Calculations on Zn3Se2S (Cc) with HSE06 hybrid DFT yield a computed band gap of 2.68 eV.

With HSE06 hybrid DFT, we obtain for ThH2S (Pmmn) a computed band gap of 2.64 eV.

With HSE06 hybrid DFT, we obtain for AlGe2Si2As (P3m1) a computed band gap of 0.36 eV.

With HSE06+D3, we obtain for SnSbSeSF (C2/m) a computed band gap of 1.19 eV.

Calculations on Rb2NaBiF6 (P21/c) with HSE06 hybrid DFT yield a computed band gap of 6.45 eV.

With r2SCAN meta-GGA, we obtain for MgZnIn4Ge2P8 (P-42m) a computed band gap of 1.45 eV.

With r2SCANh, we obtain for MgZnIn4Ge2N8 (Pc) a computed band gap of 1.77 eV.

With r2SCAN+rVV10, we obtain for CsK2P (P63mc) a computed band gap of 0.45 eV.

With HSE06 hybrid DFT, we obtain for rhombohedral boron monosulfide a computed band gap of 2.94 eV. In the lab, it shows a band gap of 3.1 eV (rhombohedral layered r-BS, powder, 300 K, UV-visible absorption spectroscopy).

With HSE06 hybrid DFT, we obtain for ScHO (R-3m) a computed band gap of 3.25 eV.

Calculations on LiBe15C8 (F-43m) with r2SCAN meta-GGA yield a computed band gap of 0.00 eV.

With HSE06 hybrid DFT, we obtain for Re2Fe3Si8 (I41/a) a computed band gap of 1.72 eV.

Calculations on lithium triniobate (P21/c) with HSE06 hybrid DFT yield a computed band gap of 4.73 eV. Experiment gives it a band gap of 3.71 eV (powder, diffuse reflectance).

Calculations on TiCuSiTe (P4/nmm) with HSE06 hybrid DFT yield a computed band gap of 0.00 eV.

With r2SCANh, we obtain for Pb4Sn2TaAsO13 (C2) a computed band gap of 2.45 eV.

Calculations on TlLaSe2 (Fd-3m) with HSE06 hybrid DFT yield a computed band gap of 1.97 eV.